With r²SCAN+U+rVV10, we obtain for Co(CO3)F (P2/c) a net magnetic moment μ of 0.00 μB/atom. With r²SCAN, we obtain for rhombohedral BiFeO3 (R3c) an average volume per atom of 12.4 Å³/atom. In experiments on it, the volume is 12.40 Å³/atom (10 K, diffraction). Calculations on BiW2O7 (P-1) with r²SCAN+U yield an average volume per atom of 13.3 Å³/atom. Calculations on Sc2O3 (R-3c) with diffusion Monte Carlo on cohesion (with LDA's fixed nodes) yield an E_coh (DMC) of 7.05 eV/atom. Experiment gives Sc2O3 (Ia-3) a cohesive energy of 7.07 eV per atom (heats of formation). Calculations on the (120) surface of Na4Ni5O10 (P-1) with r²SCAN yield a specific surface energy of 0.67 J/m2. Calculations on LaCr2Fe2Al8 (Fmmm) (double counting: fixed, bands: pbesol, kelvin: 600) with PBEsol+DMFT at 600 K with a fixed double counting yield a percentage of magnetic-ion-derived states at the poorer edge of the DMFT gap Eg, reported as 0 if Eg is zero or set by a wide band of 0.00 %. Calculations on YSc2Ge (P4_2/n) with r²SCAN yield an average volume per atom of 23.9 Å³/atom. With r²SCAN+U, we obtain for Li4Ni3Mn3Nb2O16 (P1) a G of 63 GPa and a Young's modulus of elasticity of 160 GPa.